Computed values

Al9Rh5Cu in R3, #146, at 9 GPa by hybrid DFT (HSE06) → DOS within ~0.4 eV of E_F 0.327 states/eV per atom
FeMnAl2 in P4/mmm by DFT (LDA) → DOS within ~0.2 eV of E_F 0.862 states/eV per atom, average Fermi velocity 2.629 10⁵ m/s, spin polarization P close to the Fermi level -49.24 %, highest spin moment of any atom 2.012 μ_B
PbCa2SrTe4 in P2/m, #10 by SevenNet-l3i5 (machine-learned potential) → lowest zone-center optical phonon frequency (negative if imaginary) 32.30 cm-1
Cu2GeSSe2 in Cmc2_1, #36 by DFT (r2SCAN) → optical absorption threshold at 10 per micron 1.103 eV, reflectivity R(λ = 589 nm) 34.07 %, n at 589 nm 3.167, imaginary part of the refractive index at 589 nm 1.360, n at 193 nm 2.210, imaginary part of the refractive index at 193 nm 1.574
corundum-type Ta2Mg4O9 in P-3c1, #165, (0001)-plane biaxial strain: +0.75% by DFT (r2SCAN) → volume per atom 11 A^3/atom [measured: unstrained Ta2Mg4O9 (P-3c1): volume 10.82 Å³/atom (diffraction)]
TbNaS2 in R-3m, #166 by DFT (PBEsol) → volume per atom 22 A^3/atom
Mo2WTaS8 in Cm, #8, (100)-plane biaxial strain: -2.4% by r2SCAN+D3(BJ) → unit-cell parameter a 25.23 Å, unit-cell edge length b 3.136 Å, cell length c 5.435 Å, density 6.432 g/cc, average nearest-neighbor distance 2.396 Å, shortest Ta nearest-neighbour distance 2.416 Å
Ga4Al3P3Sb4 in R3m, +1.6% biaxial strain in the (0001) plane, other dimensions held by SevenNet-0 (machine-learned potential) → strain energy E_s 4.204 meV/atom, mean in-plane stress σ_∥ (positive = tensile) 1.606 GPa
Hf4Ru3Co in Pmmm by DFT (LDA) (remark: doubtful) → heat of formation -0.7 eV/atom
Al5CoNi4 in P4/mmm, #123, cell parameters taken from Ni4AgAl5 by DFT (r2SCAN) → average nearest-neighbor distance 2.535 Å, Co-site bond length averaged over the 12 nearest neighbours 2.636 Å
InLiCs2Cl6 in Fm-3m, #225 by hybrid DFT (HSE06) (remark: doubtful: it includes the strain energy of another functional's geometry) → heat of formation -1.8 eV/atom
HfSi3C4 in Amm2 by DFT (LDA) → orientationally averaged effective hole mass (harmonic average) 1.671 m_0
Zr3S2Se2Te2 in P-3m1, P-3m1 order with 17% unlike pairs by HSE06+D3(BJ) → DOS within ~0.4 eV of E_F 0.153 states/eV per atom
SnTiS2Se2 in Cm, #8, -2.4% axial strain along [010] at fixed cross-section by r2SCAN+D3(BJ) → DOS within ~0.2 eV of E_F 0.180 states/eV per atom, strain energy E_s 4.467 meV/atom, axial stress under uniaxial loading (tensile positive) -2.746 GPa
SnGa2Sr3Ge in Imm2, #44 by DFT (r2SCAN) → DOS within ~0.2 eV of E_F 0.260 states/eV per atom
SiCl4 in I-43m, #217 by HSE06+BSE → binding energy of the lowest Q = 0 exciton 3.086 eV, lowest optically allowed excitonic transition energy 5.434 eV, optical absorption threshold at 10 per micron 5.301 eV, reflectivity R(λ = 589 nm) 5.587 %, n at 589 nm 1.619